First-principles data

compound; symmetry; system; theory; remark; result; experiment
Ca5Si2N6; #15; -; r2SCAN meta-GGA; -; formation energy from the elements -1.35 eV/atom; -
TlTb5Te4; #87; -; r2SCAN meta-GGA; 4f moments left out; total magnetic moment per atom 0.00 μ_B/atom; -
cubic Laves phase SrRh2; -; -; r2SCAN meta-GGA; -; formation energy from the elements -0.28 eV/atom; -
Th5Pd2; #15; (2 0 -1)-oriented surface; DFT-LDA; -; γ_surf 1.30 J/m^2; -
La3InTe6; #58; (1 1 0)-oriented surface; r2SCAN meta-GGA; may be polar; γ_surf 0.48 J/m^2; -
Sr5In2Bi6; #55; -; r2SCAN+rVV10; -; calculated E_gap 0.00 eV; -
EuIr4In2Ge4; I-42m; -; r2SCAN meta-GGA; -; incompressibility 149 GPa; -
Li5Ni2Fe5O12; #8; neutral O vacancy (VO), O-rich; r2SCAN+U; -; formation energy E_f 4.16 eV; -
Hf2AlN MAX phase; P63/mmc; element: N, hole: whole; r2SCAN, with a whole hole; -; "first inflection point of the N K-edge with a full core hole 398.3 eV; energy of the first absorption maximum at the nitrogen K edge in the full-core-hole (FCH) approximation 398.9 eV; σ_abs at the first N K-edge XAS peak (FCH) 1.595 Mb; energy of the strongest N K-edge peak (full core hole) 398.9 eV"; -
Ta5W3; #123; -; r2SCAN+rVV10; -; incompressibility 244 GPa; -
La2InTe; #63; -; r2SCAN+rVV10; -; cell volume per atom 33.3 A^3/atom; -
LHO pyrochlore; -; interstitial Ni (Ni_i); r2SCAN, against HSE06's band edges; -; "donor energy level below the bottom of the conduction band 2.45 eV; acceptor level above the VBM 4.94 eV; ionization energy of the deepest defect level, measured from the nearer band edge 2.93 eV"; -
Rb3KO2; #12; -; HSE06 hybrid DFT; -; "calculated minimum direct band gap 2.91 eV; calculated SOC-corrected band gap 2.76 eV"; -
RuSi2; Cmce; -; r2SCAN meta-GGA; -; formation energy of the most stable exchange antisite pair 2.90 eV; -
AgIn2SbTe2; #119; -; r2SCAN+rVV10; -; formation energy from the elements -0.28 eV/atom; -
Rb2LiGaF6; R-3m; -; r2SCAN meta-GGA; -; formation energy from the elements -3.10 eV/atom; -
Cu2HgGeTeS3; Cm; (001) surface; r2SCAN meta-GGA; -; γ_surf 0.31 J/m^2; -
Ni7Sn; #187; (30-31)-oriented surface; r2SCAN meta-GGA; -; γ_surf 1.79 J/m^2; -
GeMoO4; #12; -; HSE06 hybrid DFT; -; "maximum local moment m_max 0.54 μ_B; μ_0M_s 0.00 T"; -
chromium(IV) oxide (CrO2); #62; -; r2SCAN+U; -; formation energy from the elements -2.00 eV/atom; CrO2 (P42/mnm): formation enthalpy -599 kJ/mol (298 K, thermochemical tables)
Ag2CuAsO4; #1; (-1 1 1)-oriented surface; r2SCAN meta-GGA; -; γ_surf 0.49 J/m^2; -
Ca7SnTa12O38; #146; (10-11)-oriented surface; r2SCAN meta-GGA; -; γ_surf 0.95 J/m^2; -
CaMnC; #129; -; r2SCAN+rVV10; -; cell volume per atom 16.2 A^3/atom; -
Sr2MgBi2; #36; -; HSE06 hybrid DFT; -; "calculated minimum direct band gap 1.01 eV; calculated SOC-corrected band gap 0.47 eV"; -